compound  space group  case  lab value  method  remark  volume [Å³ per atom]
CuCrO4  Cmcm  +1.6% uniaxial strain along [100]  -  DFT (r2SCAN)  doubtful: this method may have relaxed the cell to another structure than the given one  11.7
TiTa2Ge6  C222  +0.8% uniaxial strain along [001]  -  PET-OMat-S (machine-learned potential)  -  16.4
orthorhombic Ti4C3O  No. 65  -  -  GFN1-xTB (tight binding)  -  9.8
monoclinic rubidium vanadium chloride (RbVCl6)  No. 12  -  -  vdW-DF-C09  -  26.9
monoclinic manganese iron boride (MnFeB8)  No. 10  -  -  SCAN+rVV10  -  7.1
monoclinic Hf2TiS4Se2  No. 8  +0.5% biaxial strain parallel to (001)  -  HSE06+D3  -  22.8
rhombohedral Ga5Al2P4Sb3  No. 160  -1.2% biaxial strain parallel to (10-10)  -  PET-OMAD-S (machine-learned potential)  -  23.3
tetragonal vanadium tantalum silicide (VTaSi)  No. 139  -  -  DFT-PBEsol  -  15.3
triclinic C2H5NO2  No. 1  at p = 4 GPa  C2H5NO2 (P1) at ambient pressure: volume 7.68 Å³/atom (100 K, diffraction)  HSE06+D3(BJ)  -  6.8
CsCl-type FeAl  -  +0.8% biaxial strain parallel to (111)  unstrained FeAl (Pm-3m): volume 12.32 Å³/atom (diffraction)  DFT (r2SCAN)  doubtful: the cell's symmetry or starting geometry may have kept it from a lower structure  12.5
hexagonal TiVIr6 intermetallic  No. 187  at p = 10 GPa  -  r2SCAN+D3(BJ)  -  13.5
tetragonal Ta7Ni intermetallic  No. 139  -  -  DFT-PBEsol  -  16.8
FeCoSi  P63/mmc  -  -  DFT-PBEsol  -  10.6
cubic TaCo intermetallic  No. 221  -3% biaxial strain parallel to (001)  -  DFT-PBEsol  not the ground state  14.0
monoclinic WNb2Ge2Si4  No. 12  -  -  MACE-MPA-0 (machine-learned potential)  -  14.8
monoclinic lithium lutetium niobium oxide (LiLu2NbO6)  No. 14  -1.6% biaxial strain parallel to (010)  -  DFT (r2SCAN)  -  11.3